{"compound": "Na6Sr18ScRu5O36", "space_group": "P-3", "method": "hybrid DFT (HSE06)", "calculated bandgap [eV]": 0.00}
{"compound": "orthorhombic KGe2N3", "space_group": "Cmc2_1", "method": "an optimally tuned hybrid with spin-orbit coupling", "calculated bandgap [eV]": 3.63}
{"compound": "orthorhombic Tl3HCl4", "space_group": "Pmn2_1", "method": "hybrid DFT (HSE06)", "calculated bandgap [eV]": 3.93}
{"compound": "ZnO", "space_group": "F-43m", "observed": "band gap = 3.27 eV (zinc blende)", "method": "DD-r2SCANH with spin-orbit coupling", "calculated bandgap [eV]": 3.12}
{"compound": "monoclinic Cd2P2O7", "space_group": "C2/m", "method": "DFT (r2SCAN)", "calculated bandgap [eV]": 3.74}
{"compound": "calcite CaCO3", "space_group": "R-3c", "method": "DD-RSH-CAM", "calculated bandgap [eV]": 10.02}
{"compound": "trigonal GaBaSiH", "space_group": "P3m1", "method": "hybrid DFT (HSE06)", "calculated bandgap [eV]": 1.00}
{"compound": "monoclinic Ti2ThO6", "space_group": "C2/c", "method": "hybrid DFT (HSE06)", "calculated bandgap [eV]": 4.97}
{"compound": "orthorhombic CrVO4", "space_group": "Cmcm", "observed": "band gap = 2.62 eV (orthorhombic CrVO4-type (phase III), powder, 300 K, optical absorption)", "method": "r2SCAN+U", "calculated bandgap [eV]": 2.44}
{"compound": "triclinic Sc24NiSe24S23", "space_group": "P1", "method": "DFT (r2SCAN)", "calculated bandgap [eV]": 0.79}
{"compound": "monoclinic ZnLiCl3", "space_group": "C2/m", "method": "r2SCAN+rVV10", "calculated bandgap [eV]": 5.17}
{"compound": "cubic V8TmGd7F48", "space_group": "Fm-3m", "method": "r2SCAN+U", "remark": "4f levels left out", "calculated bandgap [eV]": 1.73}
{"compound": "rhombohedral SmNa3Br6", "space_group": "R3", "method": "DFT (r2SCAN)", "remark": "4f levels left out", "calculated bandgap [eV]": 4.84}
{"compound": "antiperovskite Ca3SnO", "space_group": "Pm-3m", "system": "start: HSE06", "method": "GW (G0W0@HSE06)", "calculated bandgap [eV]": 0.68}
{"compound": "Ba3Sn2", "space_group": "P4/mbm", "method": "hybrid DFT (HSE06)", "calculated bandgap [eV]": 0.00}
{"compound": "triclinic Al8In3SbP12", "space_group": "P1", "method": "HSE06 with spin-orbit coupling", "calculated bandgap [eV]": 0.68}
{"compound": "tetragonal CaLi2GeO4", "space_group": "I-42m", "system": "start: HSE06", "method": "GW (G0W0@HSE06)", "calculated bandgap [eV]": 7.68}
{"compound": "SnNiHf half-Heusler", "observed": "band gap = 0.49 eV (roughly, above 200 K, from the activation of conduction, on a single crystal)", "method": "r2SCAN+rVV10", "calculated bandgap [eV]": 0.51}
{"compound": "monoclinic Al12InSc11N24", "space_group": "Pm", "method": "hybrid DFT (HSE06)", "calculated bandgap [eV]": 4.24}
{"compound": "monoclinic HgAgBr3", "space_group": "P2_1/m", "method": "hybrid DFT (HSE06)", "calculated bandgap [eV]": 2.24}
{"compound": "Li2Si2O5", "space_group": "Ccc2", "method": "hybrid DFT (HSE06)", "calculated bandgap [eV]": 7.13}
{"compound": "half-Heusler IrNbGe", "space_group": "F-43m", "method": "hybrid DFT (HSE06)", "calculated bandgap [eV]": 1.30}
{"compound": "monoclinic Ga7BSe20", "space_group": "Cm", "method": "G0W0 with spin-orbit coupling", "calculated bandgap [eV]": 1.89}
{"compound": "tetragonal Sn2CuLa", "space_group": "P4/nmm", "method": "hybrid DFT (HSE06)", "calculated bandgap [eV]": 0.00}
{"compound": "triclinic Hf3Lu4O12", "space_group": "P-1", "method": "an optimally tuned hybrid with spin-orbit coupling", "calculated bandgap [eV]": 6.97}
{"compound": "tetragonal VBa3O5", "space_group": "I4/mcm", "method": "r2SCAN+U+rVV10", "calculated bandgap [eV]": 1.02}
{"compound": "rhombohedral Co4ThNd", "space_group": "R3m", "method": "DFT (r2SCAN)", "remark": "4f levels left out", "calculated bandgap [eV]": 0.00}
{"compound": "orthorhombic BaSrO4", "space_group": "Cmmm", "method": "r2SCAN+rVV10", "calculated bandgap [eV]": 3.03}
{"compound": "monoclinic VIn7Cu8Se8S8", "space_group": "C2", "method": "r2SCANh", "calculated bandgap [eV]": 1.24}
{"compound": "AgSc7B24O48", "space_group": "P1", "method": "hybrid DFT (HSE06)", "calculated bandgap [eV]": 1.50}
{"compound": "rhombohedral GaFe8", "space_group": "R-3", "method": "DFT (r2SCAN)", "calculated bandgap [eV]": 0.00}
{"compound": "tetragonal Pd5SiSb", "space_group": "P4/mmm", "method": "DFT (r2SCAN)", "calculated bandgap [eV]": 0.00}